DFT results

| Compound | Space group | System | Method | Remark | Result | lab value |
|---|---|---|---|---|---|---|
| Cd2Mg2SSe3 | P3m1 | - | MACE-MPA-0 (machine-learned potential) | without LO-TO splitting | highest phonon wavenumber at q = 0 (without LO–TO splitting) 335 1/cm | - |
| Sr2PbO4 | P21/m | 4 GPa | r2SCAN | - | a-axis length 6.194 Å; b 5.973 Å; c 6.905 Å; theoretical density 6.143 g/cm3; average distance from each atom to its closest neighbor 2.151 Å; avg. NN distance at the Pb site (4 neighbors) 2.055 Å | - |
| CsAuCdSe2 | Cmme | biaxial ε∥ = +0.75%, (001) plane | PBEsol | - | mean atomic volume 30.1 Å^3/atom | - |
| Ni2PtAu9 | C2/m | - | PET-OMat-S (machine-learned potential) | - | transverse elastic wave velocity in the polycrystal 1.069 km s⁻¹; θD from the mean sound velocity 141.8 K | - |
| Pt4NbV3 | I4/mmm | - | SevenNet-0 (machine-learned potential) | without LO-TO splitting | highest phonon wavenumber at q = 0 (without LO–TO splitting) 199 1/cm | - |
| Ca2LaTaO6 | R-3 | biaxial ε∥ = +0.8%, (0001) plane | PBE0 | - | computed smallest direct gap 6.096 eV | - |
| TiRuAuPt | Pmmm | - | HSE06 | - | electronic density of states near the Fermi level (within about 0.2 eV) 0.521 states/eV per atom; average Fermi velocity 4.095 10⁵ m/s | - |
| GaSb6P2As5 | R3m | - | PET-OMat-S (machine-learned potential) | without LO-TO splitting | highest phonon wavenumber at q = 0 (without LO–TO splitting) 277 1/cm | - |
| chalcopyrite AgAlSe2 | I-42d | - | MS2 | - | mean atomic volume 24.3 Å^3/atom | volume = 23.83 Å³/atom (diffraction) |
| C15 TaCo2 | - | - | MS0 | - | mean atomic volume 12.7 Å^3/atom | volume = 12.59 Å³/atom (diffraction) |
| Al5PBi2Sb2 | R3m | biaxial ε∥ = +1.6%, (0001) plane | r2SCAN | - | mean atomic volume 29.3 Å^3/atom | - |
| Rh2Ga2Ge | P-3m1 | on the lattice of Co2Ga2Ge | r2SCAN | without LO-TO splitting | highest phonon wavenumber at q = 0 (without LO–TO splitting) 329 1/cm | - |